{"compound": "cubic PbHfMoO6", "space_group": "No. 216", "method": "GGA-PBE", "volume [Å³/atom]": 14.3}
{"compound": "trigonal InGaAlAs3", "space_group": "No. 156", "method": "PET-OMat-S (machine-learned potential)", "volume [Å³/atom]": 25.6}
{"compound": "monoclinic CdAlGaS4", "space_group": "No. 3", "system": "+1% uniaxial strain along [100]", "method": "SevenNet-0 (machine-learned potential)", "volume [Å³/atom]": 23.6}
{"compound": "tetragonal perovskite strontium stannate", "system": "at 2.5 GPa", "method": "PET-MAD-S 1.6 (machine-learned potential)", "volume [Å³/atom]": 13.1, "measured": "SrSnO3 (Pnma) at ambient pressure: volume = 13.13 Å³/atom (diffraction)"}
{"compound": "monoclinic HfGeSi4N8", "space_group": "No. 6", "system": "+2.25% uniaxial strain along [010]", "method": "MACE-MPA-0 (machine-learned potential)", "volume [Å³/atom]": 12.0}
{"compound": "tetragonal Cs2PbSnI6", "space_group": "No. 83", "system": "-2% biaxial strain in the (001) plane", "method": "PET-OMAD-S (machine-learned potential)", "volume [Å³/atom]": 44.5}
{"compound": "trigonal Zn8S7Se", "space_group": "No. 156", "method": "GGA-PBE", "volume [Å³/atom]": 20.6}
{"compound": "Ru3Pt", "space_group": "Pmm2", "method": "LDA", "volume [Å³/atom]": 13.5}
{"compound": "CaCu5-type YCo5", "system": "-2.25% uniaxial strain along [0001]", "method": "SevenNet-0 (machine-learned potential)", "volume [Å³/atom]": 13.8, "measured": "unstrained YCo5 (P6/mmm): volume = 14.06 Å³/atom (diffraction)"}
{"compound": "orthorhombic barium titanate", "space_group": "No. 38", "method": "rigid-ion Morse (force field)", "remark": "doubtful", "volume [Å³/atom]": 12.8, "measured": "volume = 12.87 Å³/atom (diffraction)"}
{"compound": "Mo3WS8", "space_group": "Imm2", "system": "-2% biaxial strain in the (010) plane", "method": "r2SCAN+D3(BJ)", "volume [Å³/atom]": 17.3}
{"compound": "tetragonal SnGeTiSiO8", "space_group": "No. 119", "system": "at 10 GPa", "method": "GGA-PBEsol", "volume [Å³/atom]": 10.2}
{"compound": "trigonal In2GaAlSb4", "space_group": "No. 156", "method": "GGA-PBEsol", "volume [Å³/atom]": 31.7}
{"compound": "rock salt silver bromide", "space_group": "No. 225", "method": "PET-MAD-S 1.6 (machine-learned potential)", "volume [Å³/atom]": 24.3, "measured": "volume = 24.04 Å³/atom (diffraction)"}
{"compound": "monoclinic HfWO5", "space_group": "No. 6", "method": "AM05", "volume [Å³/atom]": 12.9}
{"compound": "hexagonal WMoTe4", "space_group": "No. 187", "system": "+0.8% uniaxial strain along [1-100]", "method": "vdW-DF-cx", "volume [Å³/atom]": 25.2}